[PBEsol] Sr₂HfRuO₆ [C2/m, #12]: atomic volume = 12.7 Å³/atom
[AM05] zinc-blende CdTe [F-43m], on the lattice of HgTe: m_h* (harmonic average over directions) = 0.142 m_e [experiment: unstrained CdTe (zincblende, F-43m): hole mass = 0.63 m_e (300 K)]
[PBEsol] Al₂PAs [C2, #5] (remark: doubtful: it includes the strain energy of another functional's geometry): E_form = -0.50 eV per atom
[PET-OMAD-S+D3(BJ) (machine-learned potential)] CuInW₂O₈ [P2, #3], uniaxial strain ∥ [001]: -2%: atomic volume = 11.3 Å³/atom [experiment: unstrained CuInW2O8 (C2/c): volume = 11.68 Å³/atom (diffraction)]
[PBEsol] CaSrHf₂O₆ [P4/mmm, #123], external pressure of 5 GPa: volume strain ε_V = -2.662 %
[PBEsol] HfV3Si4 [Pm]: atomic volume = 14.0 Å³/atom
[LDA] Sc2InGaN4 [Pmm2]: electron band mass = 0.47 m_e
[vdW-DF] TiTaO₄ [Pmn2₁, #31], lattice fixed to that of TiVO₄: largest single-site spin moment (m_max) = 0.340 Bohr magnetons
[PBE] gamma′-Ni3Al [Pm-3m], +1.6% uniaxial strain along [001]: computed band-gap energy = 0.00 eV [experiment: unstrained Ni3Al (Cu3Au type, Pm-3m): band gap = 0 eV (a metal, no gap)]
[RPBE] NiCuSe₂S₂ [P2/m, #10], +6.75% shear deformation between [010] and [100]: N(E) within ~0.2 eV of E_F = 0.553 states/eV per atom
[PBEsol] Sn₂NF₄Cl [Pmmm, #47]: E_form = -1.23 eV per atom
[MS2] BiSb₃Se₆, two-dimensional (2D) nanosheet: computed band-gap energy = 0.70 eV
[PBEsol] HfGe₂SiO₈ [C2, #5]: electron band mass = 0.58 m_e
[LDA] fcc gold: atomic volume = 16.6 Å³/atom [experiment: volume = 16.88 Å³/atom (293 K, diffraction)]
[PBE] Sr₂LaNbO₆ [P4/mmm, #123]: E_form = -2.72 eV per atom
[PBE] cubic rubidium fluorosilicate, [001] axis strained by +1%, remaining dimensions unchanged (remark: without LO-TO splitting): ω_max(Γ) = 686 cm⁻¹ [experiment: unstrained Rb2SiF6 (Fm-3m): highest zone-centre phonon = 732 cm⁻¹ (powder, infrared absorption in Nujol mull)]
[r2SCAN] K5MnO4 [Pmn21]: net magnetic moment μ = 0.40 μ_B/atom
[LDA] ScGa2BP4 [Pm], at 8 GPa: m_h* (harmonic average over directions) = 0.576 m_e
[PBE] TiPtSSe₃ [P3m1, #156]: N(E) within ~0.2 eV of E_F = 0.294 states/eV per atom
[MS2] lutetium tantalate [P-4m2, #115] (remark: doubtful): electron band mass = 0.69 m_e
[PBE+D3(BJ)] chalcopyrite copper gallium diselenide, uniaxial strain ∥ [001]: +1%: atomic volume = 21.8 Å³/atom [experiment: unstrained CuGaSe2 (I-42d): volume = 21.76 Å³/atom (293 K, diffraction)]
[AM05] 2H-copper gallium oxide, under biaxial strain of +1.6% in the (0001) plane (remark: without LO-TO splitting): ω_max(Γ) = 734 cm⁻¹ [experiment: unstrained CuGaO2 (rhombohedral delafossite, R-3m): highest zone-centre phonon = 729 cm⁻¹ (Raman spectroscopy)]
[PBE] Au3In2 [P-3m1], +1% uniaxial strain along [11-20], other dimensions held: mean nearest-neighbor separation = 2.840 Å, minimum first-shell coordination distance d_min of In = 2.816 Å, longest center-to-vertex distance in the In coordination polyhedron = 3.468 Å
[MS2] Hf3SnO8 [I212121] (remark: doubtful: it includes the strain energy of another functional's geometry): E_form = -3.23 eV per atom